Simulation summary

Calculations on triclinic La4Al3GaO12 [#2] with r2SCAN meta-GGA yield a calculated bandgap of 4.43 eV.
With r2SCAN meta-GGA, we obtain for orthorhombic ZrSi2C3 [#25] a lattice parameter a of 3.224 Å, a cell parameter along the b axis of 9.814 Å and a lattice parameter c of 4.645 Å.
With HSE06 hybrid DFT, we obtain for the cubic ScNi2Al(110) surface [#225] (8.5 Å slab) a calculated bandgap of 0.00 eV.
Calculations on Li2ZnSiS2Te2 [C2] with r2SCAN meta-GGA yield a formation enthalpy of -0.87 eV per atom.
With HSE06 hybrid DFT, we obtain for a substitutional Cl impurity at the O site (Cl(O)) in tetragonal CaCuO2 [#123] (1 in every 16 substituted) a density of electronic states g(E) within roughly 0.4 eV on either side of the Fermi level of 0.126 states/eV per atom.
With HSE06 hybrid DFT, we obtain for a substitutional Nb impurity at the Si site (Nb(Si)) in A15 Mo3Si [#223] (1 in every 8 substituted) a substitution energy E_sub of 2.30 eV.
Calculations on a substitutional N impurity at the O site (N(O)) (3-fold site) in M'-type YTaO4 (12.5% N-doped) with HSE06@PBE yield a calculated widest DOS gap near the Fermi level EF of 2.544 eV, a calculated HOMO-LUMO gap of 1.988 eV, a net μ_spin per cell of 1 μ_B and a largest local magnetic moment (spin contribution) of 0.261 μ_B. In the lab, YTaO4 (P2/c) shows an optical gap of 5.1 eV (at an unstated temperature, from absorption and luminescence, on a powder).
Calculations on monoclinic Co5Ag3 [#10] with r2SCAN meta-GGA yield a density of electronic states g(E) within roughly 0.4 eV on either side of the Fermi level of 0.737 states/eV per atom, a spin polarisation in the vicinity of the Fermi level of -65.75 % and a largest local magnetic moment (spin contribution) of 1.950 μ_B.
Calculations on triclinic MgCd3AsSe2I [#1] with DFT (PBEsol) yield a volume of 29.7 Å3/atom.
With DFT (PBEsol), we obtain for the tetragonal Ni4AgAl5(110) surface [#123] (6.1 Å slab) a surface energy γ of 1.63 J/m^2.
With r2SCAN meta-GGA, we obtain for a substitutional As impurity at the Sc site (As(Sc)) in wolframite-type ScTaO4 (1 in every 4 substituted) a lattice parameter a of 4.840 Å, a cell parameter along the b axis of 5.664 Å, a lattice parameter c of 5.160 Å, an avg. dopant–NN distance (6 neighbors) of 2.149 Å and a ΔV/V (per-atom volumes) of 1.136 %.
Calculations on the (110) surface of ScTa4Fe5 [P4/mmm] (6.4 Å film) with PET-OMat-S (machine-learned potential) yield a surface energy γ of 2.24 J/m^2.
With DFT (PBEsol), we obtain for Pt2GaSi [P21/m] a minimum optical phonon frequency ω_min at the Γ point (imaginary modes negative) of 64.42 cm^-1.
Calculations on Pt substituting for Ge in GeBi2Te4 [R-3m] (1 in 4) with r2SCAN+rVV10 yield a lattice parameter a of 4.315 Å, a lattice parameter c of 41.77 Å, an avg. dopant–NN distance (6 neighbors) of 2.824 Å and a ΔV/V (per-atom volumes) of -1.622 %.
Calculations on Cd substituting for Ga (site 2 of 7) in Ga7AlP4As4 [R3m] (14.3% Cd) with TPSS (remark: doubtful: the k-mesh, or the interpolation on it, may be too coarse) yield a net μ_spin per cell of 0.368 μ_B and a largest local magnetic moment (spin contribution) of 0.148 μ_B.
With HISS, we obtain for a neutral Rh monovacancy (V(Rh)) (site 3 of 3) in tetragonal La2Rh4Ga3Al [#115] (supercell of 30 atoms) a density of electronic states g(E) within roughly 0.4 eV on either side of the Fermi level of 0.422 states/eV per atom.
Calculations on a substitutional In impurity at the Ga site (In(Ga)) (site 3 of 4) in orthorhombic Ga6PSb5 [#25] (1 in every 24 substituted) with r2SCAN meta-GGA yield a lattice parameter a of 4.267 Å, a cell parameter along the b axis of 12.85 Å, a lattice parameter c of 6.012 Å, an avg. dopant–NN distance (4 neighbors) of 2.768 Å and a ΔV/V (per-atom volumes) of 0.888 %.
With DFT (PBEsol), we obtain for a substitutional W impurity at the Mo site (W(Mo)) in hexagonal MoNi3 [#194] (1 in every 6 substituted) a density of electronic states g(E) within roughly 0.4 eV on either side of the Fermi level of 1.047 states/eV per atom.
Calculations on a substitutional Cl impurity at the S site (Cl(S)) (site 3 of 3) in monoclinic Ca6S5 [#12] (1 in every 15 substituted) with HSE06 hybrid DFT yield a calculated widest DOS gap near the Fermi level EF of 2.310 eV and a calculated HOMO-LUMO gap of 0.000 eV.
With DFT-LDA, we obtain for cubic Cu7Al [#225] a density of electronic states g(E) within roughly 0.4 eV on either side of the Fermi level of 0.289 states/eV per atom.
Calculations on the hexagonal Y3Ni2AuIn3(10-10) surface [#189] (6.5 Å slab) with DFT (PBEsol) (remark: doubtful) yield a density of electronic states g(E) within roughly 0.2 eV on either side of the Fermi level of 0.935 states/eV per atom.
Calculations on a substitutional Rh impurity at the Zn site (Rh(Zn)) in zincblende ZnTe (1 in every 16 substituted) with HSE03 yield a calculated HOMO-LUMO gap of 0.984 eV, a net μ_spin per cell of 3 μ_B and a largest local magnetic moment (spin contribution) of 1.551 μ_B.
With HSE06 hybrid DFT, we obtain for Hg2Zn6Se5STe2 [P1] (close pair) a d_min(S–S) of 3.982 Å.
Calculations on a substitutional Br impurity at the S site (Br(S)) in cubic SnSSe [#216] (1 in every 16 substituted) with HSE06 hybrid DFT yield a calculated widest DOS gap near the Fermi level EF of 1.289 eV and a calculated HOMO-LUMO gap of 0.000 eV. In experiments on SnSSe (alloy, P-3m1), the band gap is 1.59 eV (nanostructure, diffuse reflectance).
With r2SCAN+SOC, we obtain for the monoclinic PtSbAs(100) surface [#14] (12.5 Å slab) a calculated bandgap of 0.00 eV.
Calculations on rhombohedral Ag5Cu3 [#166] with DFT-LDA yield a density of electronic states g(E) within roughly 0.4 eV on either side of the Fermi level of 0.303 states/eV per atom.
Calculations on monoclinic In5P3As2 [#5] with DFT (PBEsol) yield an isotropic shear modulus μ (Hill approximation) of 29.94 GPa, a modulus of elasticity (Hill average) of 77.41 GPa, a Poisson's ratio (Hill) of 0.293, an empirical-model Hv of 4.521 GPa and a vL (polycrystal) of 4.464 km s⁻¹.
Calculations on the (100) surface of SrNbO3 [Pnma] (5.7 Å film) with HISS (remark: doubtful) yield a density of electronic states g(E) within roughly 0.2 eV on either side of the Fermi level of 0.316 states/eV per atom.
Calculations on tetragonal Ta3W4 [#139] with DFT (PBEsol) (remark: without LO-TO splitting) yield a top zone-centre optical mode of 208 cm^-1.
Calculations on monoclinic V2Se3 [#11] with DFT (PBEsol) yield a Debye temperature (elastic) of 371.6 K.
With DFT (PBEsol), we obtain for a substitutional Cu impurity at the Mn site (Cu(Mn)) in cubic TiMoMn4 [#216] (1 in every 16 substituted) a density of electronic states g(E) within roughly 0.4 eV on either side of the Fermi level of 1.318 states/eV per atom.
With PET-OMat-S (machine-learned potential), we obtain for tetragonal Sc3HfCu2 [#123] a volume of 19.1 Å3/atom.